Calculated properties

With HSE, we obtain for Cu4Cd2SiGeS8 (Pm) a computed lowest direct bandgap of 1.995 eV. Calculations on SnMgRb2Se4 (I-4) with HSE yield a computed lowest direct bandgap of 2.807 eV. Calculations on SnLi2GeSe2S2 (Fmm2) with HSE yield a computed lowest direct bandgap of 2.146 eV. With GGA-PBEsol, we obtain for Li2TlAsBr6 (R-3) a computed lowest direct bandgap of 2.385 eV. With WC, we obtain for wurtzite ZnTe (P63mc) (+1.2% biaxial strain in the (0001) plane) a computed lowest direct bandgap of 1.084 eV. Experimentally, ZnTe (P63mc) has a band gap of 2.3 eV (nanostructure, micro-photoluminescence of single nanowires at room temperature). With HSE, we obtain for silver aluminum disulfide (P3m1) (biaxially strained by +1% in the (10-10) plane) a computed lowest direct bandgap of 2.783 eV, a strain energy Es of 1.858 meV atom⁻¹ and a mean in-plane normal stress in the tension-positive convention of 1.617 GPa. Experiment gives unstrained AgAlS2 (I-42d) a band gap of 3.13 eV (single crystal, room-temperature gap). With HSE, we obtain for Cu2HgSnS4 (I-42m) a computed lowest direct bandgap of 0.809 eV. In the lab, it shows a band gap of 0.9 eV (powder, diffuse reflectance). With rVV10, we obtain for ScSnSbTe4 (R3m) (+2% uniaxial strain along [0001]) a computed lowest direct bandgap of 0.520 eV. With HISS, we obtain for In4GaP2As3 (Imm2) (biaxially strained by +3% in the (001) plane) a computed lowest direct bandgap of 1.002 eV, a strain energy Es of 14.34 meV atom⁻¹ and a mean in-plane normal stress in the tension-positive convention of 2.892 GPa. Calculations on CuLa2LiO2S2 (P-4m2) with evGW0@r2SCAN yield a computed lowest direct bandgap of 3.528 eV. Calculations on β-TaNO (biaxially strained by -0.8% in the (010) plane) with HSE yield a computed lowest direct bandgap of 3.268 eV. As measured, unstrained TaNO (P21/c) has a smallest direct gap of 2.67 eV (powder, optical). With HSE, we obtain for CdPb2S2Se (P-3m1) a computed lowest direct bandgap of 1.294 eV. With B1WC, we obtain for wurtzite magnesium telluride a computed lowest direct bandgap of 3.295 eV. As measured, it has a band gap of 3.49 eV (β, wurtzite, direct). With r2SCAN+D3(BJ), we obtain for GaBAs2 (R3m) (at 2.5 GPa) a computed lowest direct bandgap of 0.739 eV. Calculations on InKSe2 (I-4m2) with HSE yield a computed lowest direct bandgap of 2.038 eV. Experimentally, InKSe2 (C2/c) has an optical gap of 2.71 eV (at an unstated temperature, from a Tauc plot of absorption, on a film). Calculations on rock-salt zinc monoxide (Fm-3m) (uniaxial strain ε = -0.75% along [001]) with HSE yield a computed lowest direct bandgap of 3.861 eV. Experiment gives unstrained ZnO (P63mc) a band gap of 3.37 eV (powder, 10 K, photoluminescence). With HSE, we obtain for Na4Au2PSb (Amm2) a computed lowest direct bandgap of 0.740 eV. With GGA-PBEsol, we obtain for GaAlIn2Se4 (C2) (cell parameters taken from In2AlGaS4) (remark: doubtful: the gap is so narrow that the bands may be crossed or inverted) a computed lowest direct bandgap of 1.048 eV. With DD-RSH-CAM, we obtain for InBa2O3Cl (P4/nmm) a computed lowest direct bandgap of 5.537 eV. Calculations on CsRbHOCl (P1) with GW (G0W0@HSE06) yield a computed lowest direct bandgap of 6.116 eV. Calculations on chlorine azide (Cmc21) with HSE06+D3 yield a computed lowest direct bandgap of 3.931 eV. With optB88-vdW, we obtain for Ba2YAu5S6 (C2/m) (on the lattice of Ba2YAg5S6) a computed lowest direct bandgap of 0.900 eV. With r²SCAN, we obtain for MgCN2 (R-3m) (+2% uniaxial strain along [0001]) a computed lowest direct bandgap of 5.159 eV. With HSE12s, we obtain for MgCdPbZnSe4 (I-4) (-1% uniaxial strain along [110]) a computed lowest direct bandgap of 2.799 eV.